Computed values

crystal, symmetry, functional, mean atomic volume [Å^3/atom], experimental value
MnRh2Al, Fm-3m, r²SCAN+rVV10, 13.4, -
NaCl-type LaTe, -, DFT-PBEsol, 32.6, volume = 33.22 Å³/atom (diffraction)
Sr2CuO2ClBr, I4mm, DFT (r2SCAN), 18.9, -
TiTe, P-6m2, DFT-PBEsol, 20.4, TiTe (P63/mmc): volume = 20.34 Å³/atom (diffraction)
BaSnCuSe3, P21/m, DFT (r2SCAN), 27.2, -
Cu2ZrSSeTe, C2/m, PET-OMAD-S+D3(BJ) (machine-learned potential), 20.6, -
Cs4SnPb3Br12, I4/m, DFT (r2SCAN), 40.4, -
Co2Pt2Ni5, C2/m, EAM (force field), 11.5, -
TiRuIr2O8, Imm2, r²SCAN+D3(BJ), 10.5, -
Ir4P3N5, P1, DFT-PBEsol, 11.2, -
Zr4IrPtNi2Ge8, Cm, DFT-PBEsol, 16.9, -
Ti3Ir2NiIn2Al, Amm2, DFT-PBEsol, 15.6, -
Rb2CdSnTe4, I-42m, PET-MAD-S 1.6+D3(BJ) (machine-learned potential), 35.8, -
Cu4Sn3Bi, Pmm2, DFT-PBEsol, 19.0, -
Mg2ZnO3, Cmc21, DFT (LDA), 11.6, -
inverse perovskite Ba3PbO, -, vdW-DF, 35.2, volume = 32.54 Å³/atom (diffraction)